Calculations on monoclinic CsK$_{2}$Au$_{3}$Br$_{6}$ (C2/m, no. 12) with DFT-LDA (remark: doubtful: it includes the strain energy of another functional's geometry) yield an energy of mixing from KAuBr2 and CsAuBr2 in the R-3m structure of 1.721 meV/atom.

With DFT (r2SCAN), we obtain for triclinic K$_{4}$CuP$_{2}$S$_{8}$ (P$\bar{1}$, no. 2) (remark: without LO-TO splitting) a highest zone-center phonon of 589 cm-1.

With DFT (r2SCAN), we obtain for monoclinic Sn$_{3}$SSe$_{2}$ (C2/c, no. 15) (with the lattice vectors of Pb$_{3}$SSe$_{2}$) a lowest optical phonon at the zone centre (negative if imaginary) of -96.48 cm⁻¹.

With DFT (PBEsol), we obtain for orthorhombic platinum monogermanide (biaxially strained by -3% in the (001) plane) (remark: without LO-TO splitting) a highest zone-center phonon of 262 cm-1.

With rVV10, we obtain for trigonal Sn$_{2}$P$_{2}$Te$_{5}$ (P$\bar{3}$m1, no. 164) (remark: doubtful: the gap is so narrow that the bands may be crossed or inverted) a calculated band gap of 0.0 eV.

With DFT (r2SCAN), we obtain for monoclinic SrCaPb$_{2}$TeS$_{3}$ (Pm, no. 6) a formation energy of -1.4 eV/atom.

Calculations on cubic LaSc$_{3}$S$_{4}$ (Pm$\bar{3}$m, no. 221) with WC yield a density of states within about 0.2 eV of the Fermi level of 0.560 states/eV per atom.

With DFT (PBEsol), we obtain for orthorhombic La$_{2}$Pd$_{2}$O$_{3}$N (Fmmm, no. 69) (with the lattice vectors of La$_{2}$Ni$_{2}$O$_{3}$N) a lowest optical phonon at the zone centre (negative if imaginary) of -381.0 cm⁻¹.

With DFT (PBEsol), we obtain for triclinic La$_{3}$LuS$_{4}$TeSe (P1, no. 1) (remark: doubtful) a hole mass (harmonic mean over directions) of 1.019 m_e.

With HSE06+BSE, we obtain for tetragonal SrHfO3 (I4/mcm) (+0.75% biaxial strain in the (110) plane) a binding energy of the lowest direct exciton of 0.549 eV and a refractive index at 589 nm with excitons of 2.135.

Calculations on monoclinic Cs$_{4}$Bi$_{3}$SbN$_{4}$ (Cm, no. 8) with DFT (r2SCAN) yield a formation energy of -0.3 eV/atom.

Calculations on orthorhombic HfNb$_{4}$ (Fmmm, no. 69) with SOGGA yield a volume of 18 Å³/atom.

Calculations on cubic KAg$_{3}$ZrSe$_{4}$ (P$\bar{4}$3m, no. 215) with hybrid DFT (HSE06) yield a lattice constant a of 6.523 Å, a density of 4.606 g/cm³, a mean distance to the nearest neighbour of 2.664 Å, a shortest distance from Se to its first shell of neighbours of 2.527 Å and a longest distance from Se to its first shell of neighbours of 3.122 Å.

With HSE12, we obtain for monoclinic Mg$_{2}$Zn$_{2}$HfSnO$_{8}$ (C2/m, no. 12) a volume of 12 Å³/atom.

Calculations on trigonal Fe$_{2}$Al$_{3}$ (P$\bar{3}$m1, no. 164) with DFT (PBEsol) (remark: not the ground state) yield a formation energy of -0.2 eV/atom.

With DFT (r2SCAN), we obtain for MgZnHg2S4 (Cm) a lowest optical phonon at the zone centre (negative if imaginary) of 22.64 cm⁻¹.

Calculations on triclinic vanadium(V) oxide (P$\bar{1}$, no. 2) (under uniaxial strain of +2% in the [100] direction) with PET-OMat-S+D3(BJ) (machine-learned potential) yield a volume of 13 Å³/atom. As measured, unstrained V2O5 (Pmmn) has a volume of 12.80 Å³/atom (292 K, diffraction).

With MACE-MPA-0+D3(BJ) (machine-learned potential), we obtain for InAl3P3As (Amm2) a volume of 22 Å³/atom.

Calculations on BaLaI5 (C2/c) with hybrid DFT (HSE06) yield a mean distance from the I site to its first shell of neighbours of 3.757 Å.

Calculations on Hf2PbN (P63/mmc) with hybrid DFT (HSE06) yield a lowest optical phonon at the zone centre (negative if imaginary) of 40.90 cm⁻¹.

Calculations on cubic Ga$_{5}$AgS$_{8}$ (F$\bar{4}$3m, no. 216) with DFT (PBEsol) yield a formation energy of -0.6 eV/atom.

Calculations on orthorhombic AuBiOTe (Cmme, no. 67) (at p = 4.5 GPa) with PET-MAD-S 1.6 (machine-learned potential) yield a volume of 21 Å³/atom.

With hybrid DFT (HSE06), we obtain for hexagonal Ca$_{2}$Rh$_{6}$GaSnGe$_{2}$ (P$\bar{6}$m2, no. 187) a density of states within about 0.4 eV of the Fermi level of 0.313 states/eV per atom and a highest zone-centre vibration of the computed cell of 330.5 cm⁻¹.

Calculations on trigonal TiZr$_{2}$S$_{3}$Se$_{3}$ (P3m1, no. 156) with evGW@r2SCAN yield a calculated band gap of 1.1 eV.

Calculations on tetragonal ZrNbGa (I4/mmm, no. 139) with DFT (PBEsol) yield a volume of 18 Å³/atom.

With PET-OMat-S (machine-learned potential), we obtain for orthorhombic ScIrGa$_{2}$ (Cmcm, no. 63) (at p = 6 GPa) a volume of 16 Å³/atom.

With SevenNet-l3i5 (machine-learned potential), we obtain for tetragonal CuIn$_{3}$P$_{2}$S$_{2}$ (P$\bar{4}$m2, no. 115) an elastic constant C44 of 35.21 GPa, a Poisson's ratio (Hill average) of 0.301, a longitudinal speed of sound in a polycrystal of 4.743 km/s, a transverse speed of sound in a polycrystal of 2.528 km/s and an elastic Debye temperature of 291.4 K.

Calculations on rhombohedral ZnHfO$_{3}$ (R3c, no. 161) (with the lattice vectors of ZnTiO$_{3}$) with DFT (PBEsol) yield a lowest optical phonon at the zone centre (negative if imaginary) of 122.1 cm⁻¹, a mean electronic relative permittivity of 4.775, a long-wavelength refractive index (mean over directions) of 2.185 and a birefringence (extraordinary less ordinary index) of -0.045.

With DFT (PBEsol), we obtain for Hg3Zn5S7Se (P3m1) (remark: doubtful) a mean lattice thermal conductivity at 300 K of 1.631 W/(m K).

With hybrid DFT (HSE06), we obtain for rhombohedral Pb$_{2}$CdSnTe$_{4}$ (R3m, no. 160) a formation energy of -0.4 eV/atom.

Calculations on trigonal TaZrVN$_{3}$ (P3, no. 143) with HISS+SOC yield a density of states within about 0.4 eV of the Fermi level of 0.216 states/eV per atom.

Calculations on W3Nb (Pm-3n) with DFT (r2SCAN) yield a resistivity at 300 K of 43 μΩ cm.